First-principles data

1. Cu2ZnGeS3Te in P1, triclinic, at a pressure of 4 GPa: GGA-PBEsol volume per atom 19.2 Å3/atom
2. K2Pd2CoS4 in Fmmm, orthorhombic, ferromagnetic: r²SCAN net spin moment 0.11 μB/atom
3. cubic strontium nickel tungstate: GGA-PBEsol calculated electronic band gap 0.90 eV [measured: Sr2NiWO6 (I4/m): band gap 3.3 eV (powder, UV-vis diffuse reflectance)]
4. MgNi4Ga3 in R-3m, rhombohedral: GGA-PBEsol volume per atom 12.2 Å3/atom
5. YScN2 in C2, +2% biaxial strain in the (010) plane, other dimensions held: MACE-MPA-0+D3(BJ) (machine-learned potential) strain energy E_s 15.18 meV per atom, ⟨σ_∥⟩ (tension positive) 8.916 GPa
6. Sr3Al2Ge2 in Immm, orthorhombic, -1.5% equibiaxial strain in (100): r²SCAN volume per atom 27.6 Å3/atom
7. La4SiGeBr4 in P2/m, monoclinic: B1WC calculated lowest direct band-gap energy E_dir 0.965 eV
8. Sc2CoAl in P4/mmm, tetragonal: MACE-MPA-0 (machine-learned potential) formation enthalpy -0.42 eV/atom
9. FeHfF6 in R-3, rhombohedral: TM (remark: doubtful: it includes the strain energy of another functional's geometry) formation enthalpy -3.11 eV/atom
10. Sr2HfTiSe6 in P4mm, tetragonal, at a pressure of 0.5 GPa: r²SCAN unit-cell edge length a 5.094 Å, unit-cell parameter c 10.27 Å, crystal density 5.455 g/cm³, mean nearest-neighbour distance 2.666 Å, shortest Hf–X distance (X in the first shell) 2.494 Å, longest Hf–X distance (X = first-shell neighbor) 2.755 Å
11. AuAsS in Pca21, orthorhombic, +3% equibiaxial strain in (001): DFT-LDA calculated electronic band gap 0.43 eV
12. HfSn3S6Se2 in P3m1, trigonal, +3% biaxial (10-10) strain at constant perpendicular cell length: r2SCAN+D3(BJ) strain energy E_s 10.64 meV per atom, ⟨σ_∥⟩ (tension positive) 2.284 GPa
13. Fe2PtNi3 in P4/mmm, tetragonal, -1.6% equibiaxial strain in (001): r²SCAN density of electronic states g(E) within roughly 0.2 eV on either side of the Fermi level 0.872 states/eV per atom, degree of spin polarisation around E_F -60.23 %, largest single-site spin moment (m_max) 2.917 Bohr magnetons
14. helium (He) in Fm-3m, cubic, at a pressure of 4 GPa: HSE06+D3 incompressibility 20 GPa
15. cadmium aluminate (CdAl2O4) in Imma, orthorhombic: r2SCAN+rVV10 harmonic average of the effective mass of holes over crystal directions 1.133 m0
16. MgSn2Se3 in C2/c: r²SCAN volume per atom 25.4 Å3/atom
17. Co6PtPd in P4/mmm, tetragonal, uniaxial strain ε = +2.4% along [110]: EAM (force field) σ (uniaxial, tension positive) 3.329 GPa
18. MoAl5 in P321, trigonal: HSE density of electronic states g(E) within roughly 0.4 eV on either side of the Fermi level 0.183 states/eV per atom
19. A15 triniobium aluminide in Pm-3n, cubic: r²SCAN unit-cell edge length a 5.184 Å, crystal density 7.286 g/cm³, mean nearest-neighbour distance 2.669 Å, shortest Al–X distance (X in the first shell) 2.898 Å, longest Al–X distance (X = first-shell neighbor) 2.898 Å [measured: a = 5.187 Å (A15, pressed powder fired in helium), density 7.272 g/cm³ (X-ray)]
20. Rh4BiP3S4 in R3, P1 order with 50% unlike pairs: PET-OMAD-S+D3(BJ) (machine-learned potential) volume per atom 15.5 Å3/atom
21. Mn2GeBr6 in P-31m, trigonal, P-31m chemical order, 67% hetero-pairs: r2SCAN+rVV10 net spin moment 1.11 μB/atom
22. Mg4SSe2Te in Pmm2, at 2 GPa: GGA-PBEsol unit-cell edge length a 4.187 Å, b-axis length 8.437 Å, unit-cell parameter c 5.821 Å, crystal density 3.349 g/cm³, mean nearest-neighbour distance 2.508 Å
23. FePdAl2 in P4/mmm, on the lattice of FeNiAl2: r²SCAN density of electronic states g(E) within roughly 0.2 eV on either side of the Fermi level 0.204 states/eV per atom, average v_F 6.499 10⁵ m/s
24. Mo3S5Se in P3m1, trigonal: GFN1-xTB (tight binding) (remark: doubtful: it relaxed to a cell whose proportions differ from the given one's by over 8%) harmonic average of the effective mass of holes over crystal directions 1.037 m0, polycrystalline shear modulus in the Voigt-Reuss-Hill approximation 26.24 GPa, Hill-averaged Young's modulus 67.23 GPa, C11 146.9 GPa, C12 40.95 GPa